Within PBEsol, rhombohedral CdMgO4Zn2 (space group R3m, rhombohedral) (+0.75% equibiaxial strain in (11-20)) is found to have a volume per atom of 12.9 Å³ per atom. Within PBEsol, cubic FeLa2S6Sn (space group Fm-3m, cubic) is found to have a volume per atom of 20.8 Å³ per atom. CuPt-ordered AsGa2Sb (space group R3m, rhombohedral) ((0001) biaxial strain, ε∥ = -2.25%, ε⊥ = 0) was studied in PET-OMat-S (machine-learned potential), where its E_strain equals 11.40 meV per atom and its average in-plane normal stress (+ tensile, − compressive) equals -3.137 GPa. Rb2SnI6 (space group Fm-3m) was studied in PBE+D3, where its volume per atom equals 45.5 Å³ per atom. As measured, it has a volume of 43.36 Å³/atom (diffraction). monoclinic Hf2OS3 (space group P21, monoclinic) (+2.4% equibiaxial strain in (001)) was studied in HSE06@PBE, where its computed lowest direct bandgap equals 2.625 eV. Within PBE, orthorhombic NbO4Sc (space group Cmmm, orthorhombic) is found to have an electron effective mass m* of 0.87 m0. Within rev-vdW-DF2, hexagonal MoReS4 (space group P-6m2, hexagonal) is found to have a volume per atom of 17.7 Å³ per atom. orthorhombic CdHg2Se2Te (space group Imm2, orthorhombic) (constrained to the CdPb2Se2Te lattice) was studied in PBEsol, where its DOS near EF (about ±0.2 eV) equals 0.549 states/eV per atom. hexagonal AlIn2O6Sc (space group P-6m2, hexagonal) (constrained to the ScGa2AlO6 lattice) was studied in PBEsol (remark: doubtful), where its hole conductivity effective mass (directional harmonic mean) equals 2.312 m0. Within PBE, rhombohedral BiLiO3 (space group R-3c, rhombohedral) (+2% equibiaxial strain in (0001)) is found to have a (0001) out-of-plane strain of -1.726 %. fcc Er was studied in r2SCAN+D4, where its net magnetic moment μ equals 2.84 Bohr magnetons per atom. In the lab, Er (P63/mmc) shows a saturation moment per atom of 9.1 μB (low-temperature saturation magnetization). Within r2SCAN, tetragonal AsCu2Mn2P (space group P4mm, tetragonal) is found to have a net magnetic moment μ of 0.00 Bohr magnetons per atom. AsGaAlP3 (space group P3m1) was studied in PET-OMat-S (machine-learned potential) (remark: without LO-TO splitting), where its ω_max(Γ) equals 439 cm^-1. KSbSe2 (space group P2/c) (+3% uniaxial strain along [001]) was studied in HSE06@PBE, where its computed lowest direct bandgap equals 1.896 eV. Within r2SCAN, tetragonal O2Sn (space group I41/amd, tetragonal) (constrained to the TiO2 lattice) is found to have a hole conductivity effective mass (directional harmonic mean) of 2.968 m0. Within PBE, trigonal Co7Pd3 (space group P3m1, trigonal) is found to have a computed band gap of 0.00 eV.